Calculated properties

When tetragonal barium chromium oxide Ba3CrO5 in I4/mcm, #140 is calculated with PBE+U, the unit-cell parameter a is 7.354 Å and the lattice parameter c is 11.82 Å. In the lab, Ba3CrO5 (I4/mcm) shows a = 7.303, c = 11.67 Å (Guinier powder XRD).
When trigonal strontium aluminum silicide SrAl2Si2 in P-3m1, #164 (ε_[0001] = +2%, uniaxial) is calculated with r2SCAN, the DOS near E_F (about ±0.2 eV) is 0.075 states/eV per atom, the strain-induced change in total energy is 2.838 meV/atom and the σ (uniaxial, tension positive) is 2.117 GPa.